Benchmark for BaLuCuFeO5 (P4mm)

### Volume
| source | value | notes |
|---|---|---|
| r²SCAN | 12.61 Å³/atom | calculated |
| r2SCAN+U | 12.71 Å³/atom | calculated |
| lab | 12.58 Å³/atom | diffraction |